First-principles data

## C36 NbCo2 (space group P63/mmc), at 20 GPa
AM05 results
DOS near E_F (about ±0.4 eV): 1.374 states/eV per atom

## Fe3CoPtNi (space group P4mm), +1% biaxial strain parallel to (001)
revPBE results
DOS near E_F (about ±0.2 eV): 0.915 states/eV per atom
spin polarisation in the vicinity of the Fermi level: -64.30 %
maximum local spin moment: 2.797 μ_B

## Pb4Sb2S5Te2 (space group R-3m), [1-100] axis strained by -2.4%, remaining dimensions unchanged
r2SCAN+rVV10 results
average nearest-neighbour interatomic distance: 2.921 Å
min. Sb–1NN distance: 2.891 Å
longest Sb–X distance (X = first-shell neighbor): 2.961 Å

## CaMgNH (space group I41md), -1.5% biaxial strain parallel to (100)
PBE+D3(BJ) results
strain energy: 3.251 meV atom⁻¹
mean biaxial stress (tension positive): -2.627 GPa

## GeSi4 (space group R3m)
DFT (PBEsol) results
ΔE_f: 0.0 eV/atom

## TiSiO4 (space group I41md), -0.75% biaxial strain parallel to (100)
DFT (PBE) results
cell parameter along the c axis: 5.703 Å
theoretical density: 4.191 g/cm3
average nearest-neighbour interatomic distance: 1.797 Å
min. O–1NN distance: 1.742 Å
longest O–X distance (X = first-shell neighbor): 1.974 Å
lattice strain Δd/d_0 of the (100) planes: 0.355 %

## CaF2-type CoSi2, [111] axis strained by +1%, remaining dimensions unchanged
GFN1-xTB (tight binding) results
remark: without LO-TO splitting
highest Γ-point phonon frequency: 328 cm^-1

## orthorhombic perovskite LaCrO3
PBE+U results
maximum local spin moment: 2.880 μ_B
lab value: ordered moment = 2.8 μB (perovskite, for Cr)

## Au3Cu3Sn2 (space group P-6m2), +1% biaxial strain parallel to (0001)
PET-OMat-S (machine-learned potential) results
strain energy: 0.633 meV atom⁻¹
mean biaxial stress (tension positive): 0.561 GPa

## Cd8S3Se5 (space group P2/m)
PET-OMAD-S (machine-learned potential) results
arithmetic mean of the Voigt and Reuss shear moduli: 32.14 GPa
Hill-averaged Young's modulus: 84.12 GPa
Poisson's ratio (Hill): 0.309
longitudinal acoustic velocity (polycrystalline average): 4.148 km s⁻¹
v_t (polycrystal): 2.182 km s⁻¹
Debye temperature from elastic wave velocities: 261.8 K

## SiGeC14 (space group Imm2), +1.5% biaxial strain parallel to (100)
CHGNet 0.3.0 (machine-learned potential) results
strain energy: 7.011 meV atom⁻¹
mean biaxial stress (tension positive): 10.38 GPa

## LiSiNO (space group Pca21)
r2SCAN+D3(BJ)-ATM results
effective mass of electrons: 0.50 mₑ

## Hf3ZrSe7Te, sheet, +1.2% biaxial strain in its plane
DFT (PBEsol) results
electron affinity (EA): 5.1 eV

## YAlN2 (space group P3m1)
PET-OMat-S+D3(BJ) (machine-learned potential) results
remark: without LO-TO splitting
highest Γ-point phonon frequency: 793 cm^-1

## CoAg3Cu2Sn6 (space group P-3m1), +2% [11-20] uniaxial strain
DFT (PBEsol) results
lattice constant a: 4.133 Å
cell parameter along the c axis: 15.96 Å
theoretical density: 8.457 g/cm3
average nearest-neighbour interatomic distance: 2.635 Å
min. Cu–1NN distance: 2.432 Å
longest Cu–X distance (X = first-shell neighbor): 2.757 Å

## ZrPtP2F2 (space group Pm)
vdW-DF-cx results
remark: doubtful: it includes the strain energy of another functional's geometry
ΔE_f: -1.6 eV/atom

## cubic perovskite PbSnO3 (space group Pm-3m)
GW (G0W0 from PBE) results
calculated lowest direct band-gap energy E_dir: 3.282 eV
lab value: PbSnO3 (Fd-3m): band gap = 2.8 eV (powder, UV-vis diffuse reflectance)

## SrMg2 (space group Cmcm)
optB88-vdW results
calculated energy band gap: 0.0 eV

## Ca3Ag3PBi2 (space group P-6)
DFT-LDA results
remark: without LO-TO splitting
highest Γ-point phonon frequency: 258 cm^-1

## Cu2SiP2Cl2 (space group Fmm2)
DFT-LDA results
remark: doubtful: it includes the strain energy of another functional's geometry
ΔE_f: -0.3 eV/atom

## Ga4TeSe3 (space group P3m1)
PBE+D3(BJ) results
effective mass of electrons: 0.09 mₑ

## Hf3NiSi4 (space group Pm)
DFT (PBE) results
remark: doubtful: it includes the strain energy of another functional's geometry
ΔE_f: -0.5 eV/atom

## hexagonal GeO2
hybrid DFT (HSE06) results
calculated energy band gap: 5.1 eV
lab value: band gap = 6.6 eV (hexagonal, quartz type)

## Ta7Fe6B8 (space group P6/m)
DFT (PBE) results
maximum local spin moment: 0.980 μ_B

## SnMoS4 (space group P-6m2)
r2SCAN+rVV10 results
calculated energy band gap: 0.2 eV

## VSSe (space group P63mc)
DFT (PBE) results
DOS near E_F (about ±0.2 eV): 0.773 states/eV per atom

## fcc Al
DFT (PBE) results
volume: 16 A^3/atom
lab value: volume = 16.60 Å³/atom (diffraction)

## Pd2Si (space group Pnnm), under 10 GPa pressure
DFT (r2SCAN) results
DOS near E_F (about ±0.4 eV): 0.400 states/eV per atom

## 2H-GaAs
PET-MAD-S 1.6+D3(BJ) (machine-learned potential) results
volume: 22 A^3/atom
lab value: GaAs (F-43m): volume = 22.59 Å³/atom (diffraction)

## WC-type MoN (space group P-6m2)
PET-OMAD-S (machine-learned potential) results
volume: 10 A^3/atom
lab value: MoN (P63mc): volume = 10.01 Å³/atom (diffraction)

## Mn3WP2As2 (space group Pm)
DFT (r2SCAN) results
magnetization M: 0.8 Bohr magnetons per atom

## KFeSe2 (space group C2/c), +2% biaxial strain parallel to (001)
SevenNet-l3i5 (machine-learned potential) results
volume: 29 A^3/atom